First-principles data

At the DFT (r2SCAN) level, the Au-Cu-Pd-In compound Au<sub>4</sub>Cu<sub>2</sub>Pd<sub>3</sub>In<sub>3</sub> (space group No. 156) shows a heat of formation of -0.03 eV per atom.
According to DFT (PBE), TaVSe<sub>5</sub> (tantalum vanadium selenide) (space group No. 107) (remark: doubtful: it includes the strain energy of another functional's geometry) has a heat of formation of -0.18 eV per atom.
At the DFT (PBEsol) level, A15 SbV<sub>3</sub> (remark: doubtful: it includes the strain energy of another functional's geometry) shows a heat of formation of -0.27 eV per atom.
According to DFT (PBE), AlGa<sub>5</sub>N<sub>3</sub>Sb<sub>3</sub> (space group No. 6) has a heat of formation of -0.09 eV per atom.
At the TPSS level, ZrRu6Si6 (space group P6/mmm) (remark: doubtful: it includes the strain energy of another functional's geometry) shows a heat of formation of -0.45 eV per atom.
At the DFT-LDA level, wurtzite indium(III) arsenide shows a heat of formation of -0.19 eV per atom. Experimentally, InAs (F-43m) has a formation enthalpy of -58.6 kJ/mol (298 K).
According to WC, SiO2 (space group Cc) (remark: doubtful: it includes the strain energy of another functional's geometry) has a heat of formation of -2.77 eV per atom. Experiment gives it a formation enthalpy of -907.4 kJ/mol, or -3.135 eV/atom (298.15 K, assessed thermochemical data).
At the PBE+D3(BJ) level, ordered MoS<sub>1.5</sub>Se<sub>0.5</sub> (space group No. 10) shows a heat of formation of -0.93 eV per atom.